Calculated properties

[PBE] triclinic Ba1 Cd4 P4 Sr1 (P-1), substitutional germanium impurity at the phosphorus site (site 1 of 2), 1-in-12 replacement (remark: doubtful): net spin moment of the cell = 0.168 μB, largest spin moment on one atom = 0.091 μB
[PBE] orthorhombic Nb1 V1 (Cmmm), (010) surface plane, slab thickness = 13.9 Å: surface energy = 2.07 J/m²
[HSE06@PBE] rhombohedral Cd1 Pb1 Se1 Te1 (R3m), (11-20) surface plane, slab thickness = 6.5 Å: ionization potential = 5.38 eV
[BLYP] orthorhombic Li2 Mg1 (Cmcm), (100) surface plane, slab thickness = 7.3 Å (remark: doubtful): density of states within about 0.4 eV of the Fermi level = 0.558 states/eV per atom
[PBE+D3(BJ)] MgSnO2 (P21/m): lattice constant a = 7.210 Å, lattice constant b = 4.117 Å, lattice constant c = 9.316 Å
[PBEsol] trigonal Al2 C2 Ta3 Ti1 (P3m1), substitutional boron impurity at the carbon site (next to 6 Ta), 1-in-8 replacement: density of states within about 0.4 eV of the Fermi level = 0.326 states/eV per atom
[LDA] tetragonal ordered Ge₀.₅Si₂.₅N₄ (I-4), neutral antisite germanium on the silicon sublattice (site 2 of 2), supercell size: 28 atoms, reference: pure elements (remark: doubtful: it includes the strain energy of another functional's geometry): formation energy = 2.14 eV
[HSE06] monoclinic Hf3 S4 Se4 Zr1 (Pm), nanosheet, layer number N = 1: calculated band gap = 1.37 eV
[RPBE] trigonal Hf2 N4 Nb1 Ta1 (P3m1), neutral niobium monovacancy, 32-atom host supercell: density of states within about 0.4 eV of the Fermi level = 0.304 states/eV per atom
[HSE06] rhombohedral Cl1 Cu3 S3 Te1 (R3m): calculated widest gap near the Fermi level = 1.906 eV, calculated gap between filled and empty levels = 1.906 eV
[PBE+D3] orthorhombic Ba1 Ca2 F6 (Immm), (010) surface plane, slab thickness = 8.7 Å: electron affinity = 2.07 eV
[PBE] orthorhombic Al2 N3 Y1 (Cmc2₁) (remark: doubtful: it includes the strain energy of another functional's geometry): formation energy = -1.37 eV per atom
[PBEsol] tetragonal N4 O3 Si3 Y2 (P-42₁m), (100) surface plane, slab thickness = 7.6 Å: electron affinity = 3.09 eV
[HSE06@PBE] orthorhombic disilicon dinitride oxide (Cmc2₁), (010) surface plane, slab thickness = 11.0 Å: calculated band gap = 4.63 eV
[LDA] VOCl (Pmmn): density of states within about 0.2 eV of the Fermi level = 0.894 states/eV per atom, spin polarisation near the Fermi level = 99.99 %, largest spin moment on one atom = 1.479 μB [lab value: ordered moment 1.3 μB (for V, 2 K, neutron powder diffraction)]
[r2SCAN] rhombohedral C2 Si1 W1 (R3m), neutral antisite carbon on the tungsten sublattice, 28-atom host supercell: density of states within about 0.4 eV of the Fermi level = 0.352 states/eV per atom
[MACE-MPA-0+D3(BJ) (machine-learned potential)] orthorhombic disodium selenate (Fddd): volume = 14.0 Å³ per atom [lab value: volume 13.94 Å³/atom (diffraction)]
[r2SCAN] rhombohedral Pb1 S1 Se1 Sn1 (R3m), (11-20) surface plane, slab thickness = 8.5 Å: electron affinity = 3.43 eV
[r²SCAN+D3(BJ)-ATM] monoclinic S1 Se2 Te2 Zn5 (Cm), neutral zinc monovacancy (next to 4 Te), 30-atom host supercell (remark: doubtful): net spin moment of the cell = 0.222 μB, largest spin moment on one atom = 0.036 μB
[r²SCAN+rVV10] AlSb (F-43m) (remark: doubtful: it includes the strain energy of another functional's geometry): formation energy = -0.23 eV per atom [lab value: formation enthalpy -50.4 kJ/mol (zincblende, 298.15 K)]
[r²SCAN+D3(BJ)] monoclinic ordered HfS₀.₅Se₁.₅ (Pm), nanosheet, 2-layer stack: mean distance to the nearest neighbour = 2.599 Å, height between the outermost atoms = 9.322 Å, mean spacing of the layers = 6.170 Å
[PBEsol] triclinic ordered GeS₁.₅Se₀.₅ (P1): mean electronic relative permittivity = 6.578, long-wavelength refractive index (mean over directions) = 2.565
[PBEsol] Mo1 S6 Ta1 W1, nanosheet: work function = 5.76 eV
[HSE06@PBE] ZrO2 (P42/nmc), (100) surface, 7.2 Å film: electron affinity = 1.71 eV [lab value: ZrO2 (phase not stated): electron affinity 2.5 eV]